DFT results

BaSrTiO4 (#107) by PBEsol -> lattice parameter a 3.933 Å, lattice parameter c 12.92 Å, mass density 5.597 g/cm³, average distance from each atom to its closest neighbor 2.152 Å, shortest interatomic distance 1.950 Å
PdNiGeSi (#6), Pb dopant on a Ge site (Pb_Ge) (next to 2 Ge, 2 Ni and 4 Pd), 1 out of 8 by PBEsol -> lattice parameter a 5.521 Å, length of lattice vector b 3.391 Å, lattice parameter c 6.046 Å, avg. dopant–NN distance (8 neighbors) 2.738 Å, change in average atomic volume 2.449 %
zirconium orthogermanate (#65) by PBEsol -> lattice parameter a 6.542 Å, length of lattice vector b 6.675 Å, lattice parameter c 3.053 Å, mass density 5.676 g/cm³, average distance from each atom to its closest neighbor 1.945 Å, shortest interatomic distance 1.900 Å
Cd7S5Se2 (#160) by PBE -> lattice parameter a 4.247 Å, lattice parameter c 72.91 Å
kesterite-type copper zinc tin sulphide by PBEsol -> lattice parameter a 5.382 Å, lattice parameter c 10.77 Å; vs experiment: a = 5.424, c = 10.861 Å (kesterite)
yttrium monoaluminate (#167) by PBE -> lattice parameter a 5.305 Å, lattice parameter c 12.75 Å, mass density 5.254 g/cm³, average distance from each atom to its closest neighbor 1.975 Å, shortest interatomic distance 1.908 Å; vs experiment: YAlO3 (orthorhombic perovskite, Pnma): density 5.35 g/cm³
GaAl2Sb3 (#8), Si dopant on a Sb site (Si_Sb) (next to 2 Al and 2 Ga), 1 out of 15 by PBE -> lattice parameter a 7.554 Å, length of lattice vector b 13.16 Å, lattice parameter c 4.375 Å, avg. dopant–NN distance (4 neighbors) 2.463 Å, change in average atomic volume -1.859 %
cobalt disilicide (#139), Ni dopant on a Si site (Ni_Si), -0.8% (001) epitaxial strain, dopant fraction 1/16 by PBEsol -> lattice parameter a 3.727 Å, lattice parameter c 5.359 Å, avg. dopant–NN distance (4 neighbors) 2.302 Å, change in average atomic volume -0.141 %
zinc-blende cadmium(II) telluride (#216) by PBE -> lattice parameter a 6.595 Å; vs experiment: a = 6.48 Å (zincblende, 300 K)
In2SbCl (P-6m2) by rev-vdW-DF2 -> lattice parameter a 4.888 Å, lattice parameter c 15.11 Å, mass density 4.111 g/cm³, average distance from each atom to its closest neighbor 2.907 Å, average interlayer distance d 7.552 Å
MnZn4Te5 (Cm) by PBE -> lattice parameter a 7.614 Å, length of lattice vector b 4.396 Å, lattice parameter c 18.13 Å
lutecium (#194) by PBE -> lattice parameter a 3.507 Å, lattice parameter c 5.473 Å, mass density 9.970 g/cm³, average distance from each atom to its closest neighbor 3.404 Å, shortest interatomic distance 3.404 Å; vs experiment: a = 3.505, c = 5.549 Å (α, hP2, 298 K), density 9.842 g/cm³ (293 K, X-ray)
rhombohedral sodium metaniobate (#161) by PBE -> lattice parameter a 5.547 Å, lattice parameter c 13.92 Å; vs experiment: a = 5.481, c = 13.685 Å (12 K, neutron powder diffraction)
GaAl3As4 (#115) by PBE -> lattice parameter a 4.066 Å, lattice parameter c 11.46 Å
SnBiInTe4 (#160) by rev-vdW-DF2 -> lattice parameter a 4.396 Å, lattice parameter c 40.97 Å, mass density 6.924 g/cm³, average distance from each atom to its closest neighbor 3.059 Å, average interlayer distance d 13.66 Å
Zn2SSe (P-4m2), Cd substituting for Zn (next to 4 S), 1 in 16 by r2SCAN -> lattice parameter a 3.934 Å, lattice parameter c 11.09 Å, avg. dopant–NN distance (4 neighbors) 2.518 Å, change in average atomic volume 1.644 %